## KFe2As2 [I4/mmm]
CHGNet 0.3.0 (machine-learned potential) results
volume per atom: 20.3 Å³/atom

## TiMoC [P3m1]
PET-OMAD-S (machine-learned potential) results
volume per atom: 12.3 Å³/atom

## TlAlF4 [P4/mmm]
SevenNet-0 (machine-learned potential) results
volume per atom: 14.8 Å³/atom
measured: volume 14.23 Å³/atom (diffraction)

## PtNi$_2$ [I4/mmm]
LDA results
volume per atom: 11.8 Å³/atom